Calculated properties

A (010) slab of MnP-type iridium monosilicide (d_slab = 8.1 Å) was studied in DFT (LDA), where its work function equals 4.98 eV. In the lab, IrSi (Pnma) shows a work function of 5.08 eV (photoemission in UHV).
Within HSE12s, a (101) slab of RbAuS2 (space group P4/mbm, tetragonal) (d_slab = 14.5 Å) is found to have an electron affinity of 2.95 eV.
A (11-20) slab of Ta2V2CN3 (space group P3m1, trigonal) (d_slab = 4.7 Å) was studied in DFT-HSE06, where its density of states within about 0.2 eV of the Fermi level equals 0.191 states/eV per atom.
A neutral vacant niobium site in Nb2RhAl3 (space group P6_3/mmc, hexagonal) (36-atom host supercell, chemical potentials taken from the elemental phases) was studied in PET-MAD-S 1.6 (machine-learned potential), where its formation energy equals 3.40 eV.
Within DFT-PBEsol, ZrIrGa2 (space group Cmcm, orthorhombic) is found to have a volume of 16.4 Å³/atom.
Within DFT-PBEsol, the (100) surface of Rb4OBr2 (space group I4/mmm) (8.1 Å film) is found to have an electron affinity of 1.77 eV.
A (0001) slab of CoCu6 (space group R-3m, rhombohedral) (d_slab = 14.4 Å) was studied in DFT-PBEsol, where its surface energy equals 1.62 J/m2.
Within PBEsol+DMFT, VPt3Se5Te3 (space group P3m1, trigonal) is found to have a largest lasting moment of a d shell in the paramagnet of 2.076 μB and a largest instantaneous moment of a d shell of 2.553 μB.
Within r2SCAN+rVV10, magnesium substituting for gold in CaYAuSeTe2 (space group Cmcm, orthorhombic) (1-in-6 replacement) is found to have a calculated widest gap near the Fermi level of 1.115 eV and a calculated gap between filled and empty levels of 0.000 eV.
The (11-20) surface of Sc2InS (space group R-3m) (5.3 Å film) was studied in HISS (remark: doubtful: it includes the strain energy of another functional's geometry), where its surface energy equals 1.22 J/m2.
BaYAs (space group I4/mmm, tetragonal) was studied in M11-L, where its density of states within about 0.4 eV of the Fermi level equals 1.205 states/eV per atom.
Within DFT-HSE06, the neutral carbon interstitial in SrCrNiP2 (space group I-4m2, tetragonal) (25-atom host supercell, chemical potentials taken from the elemental phases) (remark: doubtful: it includes the strain energy of another functional's geometry) is found to have a formation energy of 1.23 eV.
A (110) slab of BiGaSe3 (space group P2_1/m, monoclinic) (d_slab = 13.9 Å) was studied in DFT-r2SCAN, where its surface energy equals 0.22 J/m2.
Within DFT-HSE06, neutral antisite niobium on the rhodium sublattice in NbRhCo2 (space group P4/mmm, tetragonal) (32-atom host supercell, chemical potentials taken from the elemental phases) (remark: doubtful: it includes the strain energy of another functional's geometry) is found to have a formation energy of 1.76 eV.
Ga substituting for Sn (site 3 of 3) in AuCuSn2 (space group P-1) (1 in 12) was studied in optPBE-vdW, where its density of states within about 0.4 eV of the Fermi level equals 0.353 states/eV per atom.
Within DFT-PBEsol, a (101) slab of InGaTe2 (space group I4/mcm, tetragonal) (d_slab = 13.0 Å) is found to have a work function of 4.18 eV.
CaLaCo4As4 (space group P4/mmm, tetragonal) was studied in DFT-r2SCAN (remark: doubtful), where its lowest optical phonon at the zone centre (negative if imaginary) equals 71.38 cm⁻¹.
Within DFT-HSE06, a (10-10) slab of CaZnSn (space group P6_3mc, hexagonal) (d_slab = 12.0 Å) (remark: doubtful: it includes the strain energy of another functional's geometry) is found to have a surface energy of 1.21 J/m2.
Within DFT-r2SCAN, Ba substituting for Sr in SrCaAu2Sn2 (space group P-3m1) (1 in 6) is found to have a substitution energy of -0.07 eV.
Within DFT-PBEsol, a (11-20) slab of InAl3As2Sb2 (space group P3m1, trigonal) (d_slab = 6.4 Å) is found to have an ionization energy of 5.06 eV.
Within DFT-HSE06, the (11-20) surface of LiTl2GaF6 (space group P-3m1) (5.9 Å film) is found to have a calculated smallest direct gap of 5.944 eV.
Within HISS+SOC, a (010) slab of PbSn2Te3 (space group Immm, orthorhombic) (d_slab = 12.7 Å) is found to have a calculated band gap of 0.59 eV.
Within MACE-MPA-0 (machine-learned potential), LiSr4Ta2NbO12 (space group I4/mmm, tetragonal) is found to have a highest zone-centre vibration of the computed cell of 839.0 cm⁻¹.
Sulfur substituting for oxygen (site 1 of 4) in Hf3SnO8 (space group P2, monoclinic) (1-in-16 replacement) was studied in DFT-PBEsol, where its substitution energy equals 4.71 eV.
Within DFT-r2SCAN, a neutral vacant cadmium site (site 1 of 2) in CdZn2O3 (space group Pm, monoclinic) (24 atoms per supercell) is found to have a mean outward shift of the defect site's first shell of neighbours of 0.106 Å and a largest shift of a host atom of 0.205 Å.
Within DFT-HSE06, CdB2 (space group P6/mmm, hexagonal) is found to have a density of states within about 0.4 eV of the Fermi level of 0.177 states/eV per atom.
Within DFT-PBEsol, a slab model of the (010) surface of Hf3Pd2NiGaAl2 (~12 Å thick ({10-10} of the parent hexagonal lattice)) is found to have a density of states within about 0.2 eV of the Fermi level of 0.622 states/eV per atom.
A slab model of the (110) surface of PbSbO2I (ca. 11 Å thick, in the ordered crystal's own setting) was studied in HISS, where its calculated band gap equals 3.56 eV.
The (100) surface of CaMgIn (space group P4/nmm) (8.9 Å film) was studied in rev-vdW-DF2, where its density of states within about 0.2 eV of the Fermi level equals 0.567 states/eV per atom.
Within DFT-HSE06, a neutral vacant strontium site in strontium copper oxychloride (space group I4/mmm, tetragonal) (35 atoms per supercell) is found to have a density of states within about 0.4 eV of the Fermi level of 0.123 states/eV per atom.
Li4Ba2As3P (space group Amm2, orthorhombic) was studied in DFT-PBEsol, where its mean distance from P to its 5 nearest neighbours equals 2.561 Å.
Manganese substituting for tantalum in Ba2LaTaO6 (space group R-3, rhombohedral) (1-in-4 replacement) was studied in DD-RSH-CAM, where its calculated widest gap near the Fermi level equals 3.293 eV, its calculated gap between filled and empty levels equals 0.000 eV, its net spin moment of the cell equals 2 μB and its largest spin moment on one atom equals 3.333 μB.